Ga3Sr3SiGe2H3 (R3, No. 146)
functional: DFT (PBE)
volume: 19.7 Å³/atom

ZnSr2N2 (I4/mmm, No. 139)
functional: PET-OMAD-S (machine-learned potential)
volume: 18.5 Å³/atom
observed: volume 19.24 Å³/atom (diffraction)

Si2CSn (Fmm2, No. 42), -1% uniaxial strain along [001]
functional: r2SCAN meta-GGA
volume: 18.6 Å³/atom

YB6 (Pm-3m, No. 221), at 10 GPa
functional: DFT (PBEsol)
volume: 9.2 Å³/atom

zinc-blende BP, +0.8% uniaxial strain along [001]
functional: PET-MAD-S 1.6+D3(BJ) (machine-learned potential)
volume: 11.6 Å³/atom
observed: unstrained BP (F-43m): volume 11.68 Å³/atom (diffraction)

Ti2Ag (I4/mmm), +1.5% biaxial strain in the (001) plane
functional: r2SCAN meta-GGA
volume: 17.2 Å³/atom

AlGaN2 (P3m1, No. 156), +1% biaxial strain in the (0001) plane
functional: PET-OMAD-S (machine-learned potential)
volume: 11.1 Å³/atom

In3Pd2 (P-3m1, No. 164)
functional: rev-vdW-DF2
volume: 20.6 Å³/atom

Zr2Si (I4/mcm, No. 140)
functional: DFT-LDA
volume: 18.4 Å³/atom
observed: volume 19.39 Å³/atom (diffraction)

B3 ZnO, +2.4% uniaxial strain along [110]
functional: Tersoff (force field)
volume: 11.8 Å³/atom
observed: unstrained ZnO (P63mc): volume 11.90 Å³/atom (293 K, diffraction)

Al2NiRu (Fm-3m, No. 225)
functional: PET-OMAD-S (machine-learned potential)
volume: 12.4 Å³/atom

2H-CuGaO2 (P63/mmc)
functional: DFT-LDA
volume: 10.8 Å³/atom
observed: CuGaO2 (R-3m): volume 11.32 Å³/atom (diffraction)

HgCu2I4 (P-42m, No. 111)
functional: DFT (PBEsol)
volume: 32.1 Å³/atom
observed: volume 32.40 Å³/atom (diffraction)

Li4H3I (Pm-3m, No. 221)
functional: vdW-DF-cx
volume: 16.5 Å³/atom

δ-HfN, -1.2% biaxial strain in the (110) plane
functional: DFT (PBE)
volume: 11.5 Å³/atom
observed: unstrained HfN (Fm-3m): volume 11.53 Å³/atom (diffraction)

hexagonal Li3Sb
functional: PBE+D3(BJ)
volume: 18.3 Å³/atom
observed: volume 19.88 Å³/atom (diffraction)

B3 BeTe, at 2 GPa
functional: PET-OMat-S (machine-learned potential)
volume: 22.0 Å³/atom

Zr2MoC (P63/mmc)
functional: PET-OMat-S (machine-learned potential)
volume: 16.4 Å³/atom

Li2AgAl (F-43m)
functional: DFT-LDA
volume: 14.5 Å³/atom
observed: volume 16.00 Å³/atom (diffraction)

ZrHfCN (P3m1, No. 156)
functional: PW91
volume: 12.4 Å³/atom

delta-Al3Ni2 (P-3m1), at 4 GPa
functional: EAM (force field)
volume: 13.0 Å³/atom

antifluorite Li2Se (Fm-3m), +0.8% uniaxial strain along [001]
functional: PET-OMAD-S (machine-learned potential)
volume: 17.6 Å³/atom
observed: unstrained Li2Se (Fm-3m): volume 18.05 Å³/atom (diffraction)

alpha-cristobalite SiO2 (P41212)
functional: non-SCC DFTB (tight binding)
volume: 13.5 Å³/atom
observed: volume 14.11 Å³/atom (10 K, diffraction)

NbSiAs (P4/nmm, No. 129), -2.4% biaxial strain in the (001) plane
functional: DFT (PBEsol)
volume: 15.3 Å³/atom
observed: unstrained NbSiAs (P4/nmm): volume 16.04 Å³/atom (diffraction)

fcc Pt, +1.5% uniaxial strain along [110]
functional: GFN1-xTB (tight binding)
volume: 17.3 Å³/atom
observed: unstrained Pt (Fm-3m): volume 15.09 Å³/atom (diffraction)

B2 ZnY (Pm-3m, No. 221)
functional: DFT-LDA
volume: 20.9 Å³/atom
observed: volume 22.90 Å³/atom (diffraction)

graphite (C) (P6_3/mmc, No. 194)
functional: rev-vdW-DF2
volume: 8.7 Å³/atom
observed: volume 8.82 Å³/atom (diffraction)

InAlN2 (Cm, No. 8)
functional: DFT (PBEsol)
volume: 12.8 Å³/atom

calcite-type ScBO3 (R-3c, No. 167)
functional: DFT-LDA
volume: 9.7 Å³/atom
observed: volume 9.93 Å³/atom (diffraction)

BiNa (P4/mmm, No. 123)
functional: DFT (PBEsol)
volume: 27.8 Å³/atom

AlNb2C MAX phase, at 4 GPa
functional: DFT (PBEsol)
volume: 14.0 Å³/atom

AlB2-type YB2 (P6/mmm)
functional: DFT (PBE)
volume: 12.1 Å³/atom
observed: volume 11.98 Å³/atom (diffraction)